Calculated properties

| Compound | Space group | Case | Functional | Remark | E$_{form}$ [eV per atom] | experimental value |
|---|---|---|---|---|---|---|
| CoGe (cobalt monogermanide) | Pnma, No. 62 | - | DFT-LDA | doubtful: it includes the strain energy of another functional's geometry | -0.32 | - |
| ordered Sr$_{0.5}$Ca$_{0.5}$RhO | P-4m2, No. 115 | (1+1) SL | optB88-vdW | doubtful: it includes the strain energy of another functional's geometry | -1.53 | - |
| mohite (dicopper tin trisulfide) | - | - | GGA-PBEsol | - | -0.37 | formation enthalpy -264 kJ/mol (from its formation enthalpy from sulphides) |
| A15 Ti$_3$Pd | - | - | GGA-PBEsol | - | -0.37 | - |
| inverse Heusler Fe$_2$CoSi | - | - | LAK | doubtful: it includes the strain energy of another functional's geometry | -0.14 | - |
| V$_4$Cr | R-3m, No. 166 | - | MACE-MPA-0 (machine-learned potential) | - | -0.05 | - |
| SrRhNiBi$_2$ | P4/nmm, No. 129 | - | mBEEF | doubtful: it includes the strain energy of another functional's geometry | -0.46 | - |
| MgCdTeSe | P4mm | 2 + 2 superlattice | PET-OMAD-S (machine-learned potential) | - | -0.67 | - |